First-principles data

Experimentally, AgF (Fm-3m) has a volume of 14.89 Å³/atom (diffraction). PBEsol gives NaCl-type AgF a volume per atom of 15 Å^3/atom.
rigid-ion Morse (force field) predicts that cubic BaO3Ti (Pm-3m, no. 221) (+1% [110] uniaxial strain, lateral dimensions fixed) has a strain energy per atom of 1.209 meV atom⁻¹ and a uniaxial stress (tension positive) of 2.987 GPa.
PBEsol gives KBiTi2O6 (I-42m) (remark: doubtful) a m_h* (harmonic average over directions) of 1.426 m_e.
PBE predicts that HfTi2VSi4 (Pmmm) has a lowest zone-centre optic mode frequency (negative when imaginary) of -34.59 1/cm.
As measured, NbO2 (tetragonal, I41/a) has a Poisson's ratio of 0.319 (296 K, Hill average from single-crystal constants, ultrasonic pulse), a longitudinal speed of sound of 7.832 km/s (296 K, Hill average from single-crystal constants, ultrasonic pulse), a transverse speed of sound of 4.069 km/s (298 K, Hill average from single-crystal constants, ultrasonic pulse) and a Debye temperature of 597.1 K (298 K, from elastic constants, Hill average from single-crystal constants, ultrasonic pulse). PBEsol predicts that rutile NbO2 (P4_2/mnm, no. 136) has a single-crystal elastic constant C33 of 353.1 GPa, a single-crystal elastic constant C44 of 92.31 GPa, an isotropic Poisson ratio (VRH) of 0.330, a polycrystalline longitudinal sound velocity of 8.040 km s⁻¹, a S-wave velocity of the polycrystalline material of 4.049 km s⁻¹ and a Debye temperature Θ_D from the average sound velocity of 596.5 K.
WC predicts that ScInAl2O6 (R3) (-4.5% uniaxial strain along [0001], other dimensions held) has an average electron effective mass of 0.41 m_e.
PBEsol gives CaO6PbZr2 (P4/mmm, no. 123) (remark: doubtful) a m_h* (harmonic average over directions) of 1.547 m_e.
r²SCAN gives CTiW (Pna2_1, no. 33) (lattice fixed to that of WMoC) a DOS near E_F (about ±0.4 eV) of 0.391 states/eV per atom.
MACE-MPA-0+D3(BJ) (machine-learned potential) gives Al2BGaN4 (P-6m2, no. 187) (remark: doubtful: it relaxed to a cell whose proportions differ from the given one's by over 8%) a single-crystal elastic constant C44 of 19.13 GPa and an isotropic Poisson ratio (VRH) of 0.374.
PBE0@PBE predicts that a nanosheet of OPb (uniaxially strained by +0.5% along a shortest lattice vector) has a calculated E_gap of 4.5 eV.
MACE-MPA-0+D3(BJ) (machine-learned potential) predicts that CuSiO3 (Ibam) has a formation energy of -2.0 eV per atom.
r²SCAN gives L12 LuAl3 (Pm-3m) (+1% biaxial strain in the (001) plane) a volume per atom of 18 Å^3/atom.
PBE predicts that KMn2O6Y (P-6m2, no. 187) has a lattice parameter along the a axis of 5.338 Å, a c-axis lattice parameter of 4.843 Å, a mass density of 4.639 g/cm3 and an average nearest-neighbor distance ⟨d_NN⟩ of 2.058 Å.
PBE+D3 predicts that Ga6SSe5 (Cm, no. 8) (remark: doubtful: it includes the strain energy of another functional's geometry) has a formation energy of -0.6 eV per atom.
PBE gives As2Ba2Mn3O2 (I4/mmm, no. 139) (remark: not the ground state) a DOS spin polarization near E_F of -28.95 % and a largest local spin magnetic moment μ_spin of 3.386 μ_B.
WC gives TiNb2TaC4 (P2/m) (+4.5% uniaxial strain along [100]) a DOS near E_F (about ±0.2 eV) of 0.356 states/eV per atom.
SevenNet-l3i5 (machine-learned potential) predicts that BiGe2SbSe5 (R3m, no. 160) (remark: doubtful: it includes the strain energy of another functional's geometry) has a formation energy of -0.3 eV per atom.
PBEsol predicts that TaV3O8 (Cmmm) (-1.6% biaxial strain in the (100) plane) has a volume per atom of 10 Å^3/atom.
In experiments on unstrained BN (F-43m), the volume is 5.91 Å³/atom (diffraction). rVV10 predicts that BN (Fmm2, no. 42) (-1.2% axial strain in the [100] direction) has a volume per atom of 9 Å^3/atom.
PBE gives La2ScAlO6 (I4/m) a m_h* (harmonic average over directions) of 1.070 m_e.
PBEsol gives AgNaO (I4/mmm, no. 139) an average electron effective mass of 0.52 m_e.
PBE0@PBE predicts that a nanosheet of As2Bi2S3SeTe2 (lattice fixed to that of Bi2Sb2SeTe2S3) has a calculated E_gap of 1.6 eV.
Experiment gives unstrained AsGa (F-43m) a volume of 22.59 Å³/atom (diffraction). PBEsol+D3 gives wurtzite AsGa (+1% (10-10) biaxial strain) a volume per atom of 23 Å^3/atom.
PET-MAD-S 1.6 (machine-learned potential) gives N2NbZr (Fd-3m, no. 227) a B_0 of 230 GPa.